First-principles data

Mg4Dy6PdNi12 in Im-3m by DFT-PBE → atomic volume 17 Å3/atom
NdMn4Cu3O12 in Im-3, no. 204 by PBE+U → atomic volume 10 Å3/atom
tin (Sn) in Pm-3m, no. 221 by LAK → atomic volume 31 Å3/atom; vs observed: Sn (I41/amd): volume 27.06 Å³/atom (298 K, diffraction)
Ni3Ag in Cmmm, no. 65 by DFT-PBEsol → atomic volume 12 Å3/atom
WRu in R-3m, no. 166 by DFT-PBEsol → atomic volume 15 Å3/atom
ReSSe in P3m1, no. 156 by DFT (LDA) → atomic volume 17 Å3/atom
HfTa3C4 in Pm-3m, +3% biaxial strain in the (111) plane by RPBE → atomic volume 12 Å3/atom
RuPt in P4/mmm, -0.8% biaxial strain in the (001) plane by DFT-PBEsol → atomic volume 14 Å3/atom
Au2CuInSn4 in P2/m, no. 10 by DFT-PBEsol → atomic volume 23 Å3/atom
MgZn6O7 in R3m, no. 160, +3% biaxial strain in the (0001) plane by rigid-ion Morse (force field) → atomic volume 12 Å3/atom
yttrium orthoaluminate (YAlO3) in Imma, no. 74 by DFT-PBE → atomic volume 10 Å3/atom; vs observed: YAlO3 (P63/mmc): volume 12.34 Å³/atom (diffraction)
CaGa4O7 in C2/c, no. 15, +2% biaxial strain in the (001) plane by GFN1-xTB (tight binding) → atomic volume 14 Å3/atom; vs observed: unstrained CaGa4O7 (C2/c): volume 13.36 Å³/atom (diffraction)